* Sr-Mg-Au compound SrMgAu2 [R-3m]: DFT (r2SCAN) volume 24.8 Å³ per atom
* Ag6Si [P4/mmm]: DFT (r2SCAN) volume 17.7 Å³ per atom
* sodium technetium bromide Na3TcBr8 [C222]: r2SCAN+rVV10 volume 29.3 Å³ per atom
* LaAuIn2 [Cmcm]: DFT (r2SCAN) volume 24.7 Å³ per atom
* Rb3UF7 [Cm]: r2SCAN+U volume 21.6 Å³ per atom
* niobium vanadium antimonide Nb2VSb [P42/mmc]: DFT (r2SCAN) volume 17.5 Å³ per atom
* VW5Mo6 [Immm]: DFT (r2SCAN) volume 15.6 Å³ per atom
* K3Ge(OH)S3·H2O [P-1]: DFT (r2SCAN) volume 19.4 Å³ per atom
* Au1 C2 S1 V4 [P-6m2]: DFT (r2SCAN) volume 11.8 Å³ per atom
* inverse Heusler Fe2CrGa: DFT (r2SCAN) volume 12.7 Å³ per atom [experiment: Fe2CrGa (Fm-3m): volume 12.35 Å³/atom (diffraction)]
* beta-glycine (C2H5O2N): r2SCAN+rVV10 volume 7.4 Å³ per atom [experiment: volume 7.91 Å³/atom (294 K, diffraction)]
* Ag-Au-Zn compound Ag5Au2Zn5 [C2/m]: DFT (r2SCAN) volume 15.9 Å³ per atom